First-principles data

compound  symmetry  method  result  expt.
pseudobrookite-type Al2TiO5  -  r2SCAN  lattice constant a 3.592 Å; b-axis length 9.347 Å; length of lattice vector c 9.671 Å; ρ_calc 3.720 g/cm^3; nearest-neighbor distance averaged over all atoms 1.849 Å  a = 3.6 Å (pseudobrookite, Cmcm setting, single-crystal X-ray diffraction, on the paper's own axes), density = 3.702 g/cm³
Zn2SnGeN4  I-4, No. 82  PBEsol  lowest q = 0 optical phonon frequency ν_opt (minus sign if imaginary) 150.1 1/cm  -